Calculations on rutile niobium dioxide with optB86b-vdW yield a density of states within about 0.2 eV of the Fermi level of 0.499 states/eV per atom.

Calculations on orthorhombic WVN2 in Imm2, #44 (+1% biaxial strain parallel to (010)) with GGA-PBEsol yield a lattice constant a of 2.830 Å, a lattice constant b of 5.448 Å, a lattice constant c of 4.881 Å, a density of 11.60 g/cm³, a mean distance to the nearest neighbour of 2.115 Å and a shortest distance from N to its first shell of neighbours of 2.113 Å.

Calculations on trigonal ordered Sn0.8Si0.2Se2 in P-3m1, #164 with MACE-MPA-0+D3(BJ) (machine-learned potential) yield an energy of formation of -0.37 eV/atom.

Calculations on spinel cadmium chromite in Fd-3m, #227 (AFM, alternating (001) planes) with GGA-PBE yield a computed smallest direct gap of 1.441 eV.

Calculations on InGaPAs in P3m1 (at 1 GPa) with HSE06+D3(BJ) yield a computed smallest direct gap of 0.731 eV.

With PET-OMat-S (machine-learned potential), we obtain for orthorhombic WTiO5 in Pmn2_1, #31 a volume of 13.6 Å³/atom.

Calculations on rhombohedral NbKS3 in R3m, #160 (+0.75% uniaxial deformation along [0001]) with GGA-PBE yield a mean transverse strain of -0.164 %.

With MACE-MPA-0 (machine-learned potential), we obtain for tetragonal Al2CoRh in P4/mmm, #123 (+0.75% uniaxial deformation along [100]) a volume of 12.7 Å³/atom.

Calculations on rhodium with AM05 yield a density of states within about 0.2 eV of the Fermi level of 1.408 states/eV per atom, a mean Fermi velocity of 5.752 10⁵ m/s, a Drude plasma energy (mean over directions) of 9.807 eV and a resistivity times mean free path, ρλ (mean over directions) of 3.296 10⁻¹⁶ Ω m². Experimentally, it has a plasma energy of 4.16 eV (from infrared Drude fit, optical). Experimentally, Rh (Fm-3m) has a product of resistivity and mean free path of 4.5 10⁻¹⁶ Ω m² (film, by Fuchs' model, Fuchs-Sondheimer fit of resistivity against thickness).

With Stillinger-Weber (force field), we obtain for rhombohedral ordered HgSe0.25Te0.75 in R3m, #160 (remark: without LO-TO splitting) a top optical phonon of 202 cm-1.

Calculations on cubic ordered Sn0.125Si0.875 in P-43m, #215 with GW (G0W0 from PBEsol) yield a computed band gap of 0.62 eV.

With PET-OMat-S (machine-learned potential), we obtain for trigonal VCo2Si6 in P-3m1, #164 a bulk modulus of 144 GPa.

With MACE-MPA-0 (machine-learned potential), we obtain for orthorhombic GeSi11 in Pmm2, #25 (+1% uniaxial deformation along [010]) (remark: without LO-TO splitting) a top optical phonon of 415 cm-1.

Calculations on tetragonal PbHfCa2O6 in P4/mmm, #123 with MACE-MPA-0 (machine-learned potential) yield a volume of 14.5 Å³/atom.

With PET-OMat-S (machine-learned potential), we obtain for tetragonal ZrCuLi2NaSe4 in P-42m, #111 (remark: without LO-TO splitting) a top optical phonon of 362 cm-1.

Calculations on Hf2RuNi in Immm with GGA-PBE yield a computed band gap of 0.00 eV.

With GGA-PBE, we obtain for α-GaPO4 in P3121 (-1.5% uniaxial strain along [11-20]) a volume of 13.5 Å³/atom. As measured, unstrained GaPO4 (P3121) has a volume of 12.60 Å³/atom (173 K, diffraction).

Calculations on Ta2ZnSn in Pmmm (+0.8% biaxial strain in the (001) plane) with GGA-PBE yield a density of states within about 0.2 eV of the Fermi level of 0.545 states/eV per atom, an energy relative to the unstrained cell of 2.153 meV/atom and a mean in-plane stress, positive in tension of 2.422 GPa.

Calculations on hexagonal Fe6ZrSi6 in P6/mmm, #191 with PW91 (remark: not the ground state; doubtful: it includes the strain energy of another functional's geometry) yield an energy of formation of -0.44 eV/atom.

With GGA-PBEsol, we obtain for LiAgIn2S4 in I-4 a hole mass (harmonic mean over directions) of 0.451 m_e.

With GGA-PBEsol, we obtain for rhombohedral Ga3CaSr2Ge3H3 in R3, #146 a lattice constant a of 7.213 Å, a lattice constant c of 14.41 Å and a density of 4.952 g/cm³.

With PET-MAD-S 1.6 (machine-learned potential), we obtain for tetragonal ordered Ba0.5Sr0.5HfO3 in P4/mmm, #123 (-0.8% biaxial strain parallel to (001)) an energy relative to the unstrained cell of 2.290 meV/atom and a mean in-plane stress, positive in tension of -3.279 GPa.

Calculations on trigonal ScGe2SbTe5 in P3m1, #156 with PET-OMAD-S (machine-learned potential) (remark: doubtful: it includes the strain energy of another functional's geometry) yield an energy of formation of -0.40 eV/atom.

Calculations on hexagonal Sn2Fe3Mn3 in P-6m2, #187 with PET-OMat-S (machine-learned potential) yield a lowest optical phonon at the zone centre (negative if imaginary) of 106.0 cm⁻¹.